Computed values

[DFT-HSE06] CdZn5S3Se3 (space group P3m1), Sb substituting for S (site 2 of 3), 1 in 9 (remark: doubtful: a missing or small moment may come from starting with too little spin, or none): calculated widest gap near the Fermi level = 1.704 eV, net spin moment of the cell = 0.000 μB, largest spin moment on one atom = 0.000 μB
[PBE+D4] rhombohedral RbLuS2 (space group No. 166): calculated widest gap near the Fermi level = 2.210 eV, calculated gap between filled and empty levels = 2.210 eV; vs experiment: RbLuS2 (R-3m): band gap 4.0 eV (doped, band edge in photoluminescence excitation)
[HSE06@PBE] monoclinic Pb6Zn2S3Se5 (space group No. 6), neutral Se antisite on the S site (Se_S) (next to 3 Zn), periodic cell with 32 atoms: calculated widest gap near the Fermi level = 1.096 eV, calculated gap between filled and empty levels = 1.096 eV
[DFT-PBE] rhombohedral ScCl3 (space group No. 148), neutral Cl-site vacancy (V_Cl), (0001)-oriented, in-plane biaxial strain of +1.5%, supercell size 32 atoms: calculated widest gap near the Fermi level = 3.552 eV, calculated gap between filled and empty levels = 0.048 eV
[PBE0@PBE] cubic Ca3PCl3, neutral Cl-site vacancy (V_Cl), periodic cell with 28 atoms (remark: doubtful): calculated widest gap near the Fermi level = 1.863 eV, net spin moment of the cell = 1 μB
[PBE0] InGaPAs (space group R3m): calculated widest gap near the Fermi level = 1.609 eV, calculated gap between filled and empty levels = 1.609 eV
[r2SCAN0] CdMg3SeTe3 (space group Pmm2), In substituting for Mg (next to 1 Se and 3 Te), 1 in 12: calculated widest gap near the Fermi level = 1.951 eV, largest spin moment on one atom = 0.184 μB
[DFT-r2SCAN] monoclinic GeSi5N8 (space group No. 6), O replacing N (O_N) (site 6 of 8), on 1 of 24 sublattice sites: calculated widest gap near the Fermi level = 4.118 eV, calculated gap between filled and empty levels = 0.000 eV
[DFT-HSE06] monoclinic Ca2Ti2MnO8 (space group No. 12), neutral interstitial F atom (F_i), periodic cell with 26 atoms: calculated widest gap near the Fermi level = 2.584 eV, calculated gap between filled and empty levels = 0.755 eV, net spin moment of the cell = 5 μB, largest spin moment on one atom = 2.522 μB
[revTPSS] orthorhombic Mg2SnS3 (space group No. 71), neutral S-site vacancy (V_S) (site 1 of 2), periodic cell with 30 atoms: calculated widest gap near the Fermi level = 0.562 eV, calculated gap between filled and empty levels = 0.562 eV
[AM05] hafnon (HfSiO4), neutral Si-site vacancy (V_Si), periodic cell with 36 atoms: calculated widest gap near the Fermi level = 4.279 eV, calculated gap between filled and empty levels = 0.000 eV; vs experiment: undoped HfSiO4 (amorphous): band gap 6.0 eV
[DFT-HSE06] BiScSeTe2, 2D slab: calculated widest gap near the Fermi level = 1.249 eV, calculated gap between filled and empty levels = 1.249 eV